| Crystal | Space group | System | experiment | Theory | Result |
|---|---|---|---|---|---|
| CoF4Mn | #35 | neutral manganese on the cobalt site, supercell of 24 atoms | - | PBE+rVV10L | cell spin magnetic moment 1.999 μ_B; maximum local spin moment 4.537 μ_B |
| Co2GeNiSi2Ti3 | #6 | - | - | PBEsol | mean interatomic distance between cobalt and its 12 nearest neighbouring atoms 2.611 angstrom; mean interatomic distance between nickel and its 12 nearest neighbouring atoms 2.627 angstrom |
| AgReO4 | I41/a | - | volume = 14.18 Å³/atom (297 K, diffraction) | r2SCAN | cell volume per atom 13.9 Å³ per atom |
| SiSn (100) surface | #25 | 10.7-Å-thick slab passivated with hydrogen | - | LDA | calculated minimum vertical band gap 0.785 eV |
| zeta-Fe2N-type CV2 (010) surface | - | 5.7 Å thin film | - | PBE | surface energy per unit area 3.35 J m⁻² |
| GeSiSn | #12 | - | - | PBEsol | minimum pair distance r_min (H atoms omitted) 2.350 angstrom |
| ZrO2 | P42/nmc | P substituting for O, 1 in 16 | undoped ZrO2 (tetragonal, P42/nmc): band gap = 5.8 eV | HSE06@PBE | calculated max. energy gap near E_F 1.838 eV; calculated ε(lowest unoccupied) − ε(highest occupied) 1.262 eV; cell spin magnetic moment 1 μ_B; maximum local spin moment 0.222 μ_B |
| CaP2Zn2 | #164 | neutral vacant zinc site, vs. pure elements, 30 atoms/cell | - | PET-OMat-S (machine-learned potential) | E_form 1.94 eV |